Calculated properties

| formula | symmetry | case | observed | theory | remark | result |
|---|---|---|---|---|---|---|
| ilmenite-type magnesium titanate | - | - | refractive index = 2.19 (geikielite (hexagonal), mean index) | HSE06+BSE | - | lowest direct exciton binding energy 0.953 eV; first bright exciton energy E$_{X}$ 4.418 eV; 589 nm refractive index with excitonic contributions included 2.222 |
| Sr$_{2}$Sc$_{3}$InO$_{8}$ | Cm | - | - | r2SCAN | - | average high-frequency dielectric constant 4.187; long-wavelength index of refraction (isotropic average) 2.046 |
| LiCd$_{2}$AlSe$_{4}$ | I$\bar{4}$ | - | - | PBEsol | without LO-TO splitting | highest phonon wavenumber at q = 0 (without LO–TO splitting) 369 cm⁻¹ |
| ScInGa$_{2}$N$_{4}$ | P3m1 | at 3 GPa | - | PBEsol | - | volume per atom 12.9 Å³ per atom |
| MgTaN$_{2}$ | I4$_{1}$/amd | - | - | PBEsol | - | softest optical mode frequency at q = 0 (negative if unstable) 119.0 cm⁻¹ |
| CsAuH2 | R-3m | - | - | PET-MAD-S 1.6 (machine-learned potential) | doubtful: it relaxed to a cell whose proportions differ from the given one's by over 8% | formation energy per atom -0.25 eV per atom |
| K$_{2}$AuBi | Cmcm | - | - | PBEsol | - | formation energy per atom -0.39 eV per atom |
| W$_{2}$IrNi | P4/mmm | - | - | LDA | - | theoretical band-gap energy 0.00 eV |
| Cd$_{2}$HgZnS$_{4}$ | R3m | +3% uniaxial strain along [1-100] | - | HSE06 | - | theoretical band-gap energy 1.49 eV |
| EuAgBi | P6$_{3}$mc | - | - | HSE06 | - | mean density of states in a window of roughly ±0.2 eV centred on E$_{F}$ 0.022 states/eV per atom; spin polarization P close to the Fermi level 91.46 %; largest atomic spin magnetic moment 6.995 Bohr magnetons |
| In2S3 | C2/m | - | In2S3 (I41/amd): band gap = 2.12 eV (powder, optical characterisation) | MGGAC | - | theoretical band-gap energy 1.82 eV |
| Sc3AlN4 | I4/mmm | -1% biaxial strain in the (001) plane | - | SevenNet-l3i5 (machine-learned potential) | - | volume per atom 10.7 Å³ per atom |
| KN3 | R-3m | +2.25% shear strain between [1-100] and [11-20] | - | PBEsol | - | theoretical minimum direct band gap 4.519 eV |
| Hf$_{2}$MnRh | P4/mmm | - | - | PET-OMAD-S (machine-learned potential) | - | shear modulus (VRH average) 72.83 GPa; E$_{Hill}$ 191.9 GPa; elastic constant C$_{11}$ 282.6 GPa; elastic constant C$_{12}$ 129.7 GPa; elastic constant C$_{13}$ 112.2 GPa; elastic constant C$_{33}$ 303.0 GPa |
| In3SbSeS | Cmcm | - | - | HISS+SOC | doubtful: the cell and its end members may not have kept one structure | mixing energy relative to In$_{3}$SbSe$_{2}$ and In$_{3}$SbS$_{2}$ in the I4/mmm structure 0.739 meV per atom |
| TiPd$_{5}$Si$_{4}$ | P4/mmm | on the lattice of TiRu5Si4 | - | BEEF-vdW | - | net spin moment 0.07 μ_B/atom |